First-principles data

Within r2SCAN, TaRu [P4/mmm] (at 4 GPa) is found to have a lattice parameter a of 3.035 Å, a cell length c of 3.379 Å, a density ρ of 15.05 g/cm3, a mean nearest-neighbor separation of 2.731 Å, a d$_{min}$(Ta–first shell) of 2.731 Å and a maximum distance from Ta to its first-shell neighbors of 3.379 Å. Measurements on TaRu (L1_0, P4/mmm) at ambient pressure find a density of 14.83 g/cm³. Measurements on TaRu (P4/mmm) at ambient pressure find a = 3.155, c = 3.206 Å (diffraction). TiWO$_{4}$ [C2/m, No. 12] was studied in r2SCAN, where its lattice parameter a equals 12.44 Å, its cell length b equals 3.944 Å, its cell length c equals 6.426 Å, its density ρ equals 6.631 g/cm3, its mean nearest-neighbor separation equals 1.887 Å and its β (conventional cell) equals 110.0 deg. MnFeSe$_{2}$F$_{2}$ [Pm, No. 6] was studied in rev-vdW-DF2, where its lattice parameter a equals 5.450 Å, its cell length b equals 3.238 Å, its cell length c equals 5.661 Å, its density ρ equals 5.099 g/cm3, its mean nearest-neighbor separation equals 2.215 Å and its β (conventional cell) equals 90.09 deg. Sc$_{3}$RhCo$_{2}$ [I4/mmm, No. 139] was studied in r2SCAN, where its lattice parameter a equals 4.489 Å, its cell length c equals 19.05 Å, its density ρ equals 6.154 g/cm3, its mean nearest-neighbor separation equals 2.742 Å, its d$_{min}$(Co–first shell) equals 2.732 Å and its maximum distance from Co to its first-shell neighbors equals 2.760 Å. Within r2SCAN, Ti$_{3}$Sn [Cmcm, No. 63] (-3% biaxial strain in the (001) plane) is found to have a lattice parameter a of 5.561 Å, a cell length b of 10.18 Å, a cell length c of 4.827 Å, a density ρ of 6.378 g/cm3, a mean nearest-neighbor separation of 2.738 Å and a d$_{min}$(Ti–first shell) of 2.692 Å. Experimentally, Ti3Sn (Cmcm) has a = 5.87, b = 10.37, c = 4.76 Å (93 K, powder X-ray diffraction, on the paper's own axes). Experimentally, unstrained Ti3Sn (P63/mmc) has a density of 6 g/cm³. SrTiH$_{4}$ [R$\bar{3}$m, No. 166] (at 2 GPa) was studied in r2SCAN, where its lattice parameter a equals 3.480 Å, its cell length c equals 17.87 Å, its density ρ equals 3.710 g/cm3, its mean nearest-neighbor separation equals 1.995 Å, its d$_{min}$(H–first shell) equals 1.852 Å and its maximum distance from H to its first-shell neighbors equals 2.538 Å. nickel digermanide [Cmce, No. 64] (+1% biaxial strain in the (010) plane) was studied in r2SCAN, where its lattice parameter a equals 10.94 Å, its cell length b equals 5.697 Å, its cell length c equals 5.781 Å, its density ρ equals 7.518 g/cm3, its mean nearest-neighbor separation equals 2.495 Å and its d$_{min}$(Ge–first shell) equals 2.490 Å. When NiGe2 (Cmce) is measured, a = 10.83, b = 5.763, c = 5.762 Å (on the paper's own axes). Within r²SCAN+D3(BJ), Sb$_{3}$S$_{3}$O$_{2}$ [I4/mmm, No. 139] (-4.5% biaxial strain in the (001) plane) is found to have a lattice parameter a of 3.647 Å, a cell length c of 42.75 Å, a density ρ of 5.763 g/cm3, a mean nearest-neighbor separation of 2.297 Å, a d$_{min}$(Sb–first shell) of 2.222 Å and a maximum distance from Sb to its first-shell neighbors of 2.617 Å.